Simulation summary

According to HSE06, RbIO₃ [R3m, No. 160] has a computed least direct gap of 3.97 eV. As measured, RbIO3 (R3m) has a band gap of 4.0 eV (powder).
At the r2SCAN, against HSE06's band edges level, K on Ba's site in Ba2RhTaO6 [Fm-3m] shows a defect's acceptor level, above the valence-band top of 0.38 eV and a defect's deepest level, from the nearer band edge of 0.38 eV.
According to B3LYP-D3(BJ), B(CF₃)Cl₂ in a process run at 200 °C has a saddle energy on oxide of 0.10 eV and a reaction energy on oxide of -0.77 eV.
At the HSE06 level, K₃RhCl₆ [P2₁/c, No. 14] shows a computed least direct gap of 3.57 eV.
At the RPBE level, the (010) facet of SmNi₄Sb [Cmmm, No. 65] shows an adsorption energy of C by RPBE of 1.45 eV, an adsorption energy of O by RPBE of -0.41 eV and an adsorption energy of C less that of O by RPBE of 1.86 eV.
At the r²SCAN level, Sc2Zr3IrPt2 [Cmcm] shows an energy of formation of -0.9 eV/atom.
At the r²SCAN level, MgCr2Te3 [P63/mmc] shows a largest atomic moment of 3.84 μB, a magnetisation of 0.63 T, a size of the spin polarisation at Fermi level of 100 % and a lead of parallel spins over the best other order of 27 meV per magnetic atom.
At the DFT code (PBEsol) level, Si: silicon with 2 N, 1 Si and 1 H added, in charge state +1, structure 51d823 shows an energy from the start of -1.42 eV.
According to HSE06, PbAs2O6 [P-31m] has a computed band gap of 3.8 eV.
According to our DFT code (r2SCAN), InSe with 10^15.3 zinc dopant atoms per cubic centimetre, synthesized at 370 °C with the anion share set to 1 has a log10 of the holes per cm³ of 15.29, an acceptor level of 0.0880 eV and a supersaturation of -0.0116 eV.
At the DFT code (r2SCAN) level, Ge, doped with 10^20.22 cm⁻³ Ga, grown at 800 °C (remark: in holes, at the solubility limit) shows a log10 of the doping limit per cm³ of 20.88.
At the VASP (PBE, full mesh) level, the tellurium–gallium complex in a silicon layer of thickness 15 µm and dopant density 1×10¹⁴ cm⁻³ shows a last level's depth under the conduction edge of 0.276 eV and a log10 of the dark current of -19.4 A/cm².
According to r2SCAN+rVV10, Zn₃(PO₄)₂ [P1̄, No. 2] has a net moment of 0.0 μB/atom.
At the r2SCAN+rVV10 level, NbSe₂Br₂ [C2/m, No. 12] shows a density of 5.30 g/cm³, an energy above competing phases of -18 meV/atom and a cohesive energy of 3.93 eV/atom.
According to HSE06, Ca6WH12 [R-3] has a computed band gap of 1.1 eV.
According to PBE, the (001) facet of Sr₂Pt₂Cd [Immm, No. 71] has a work function of 2.2 eV.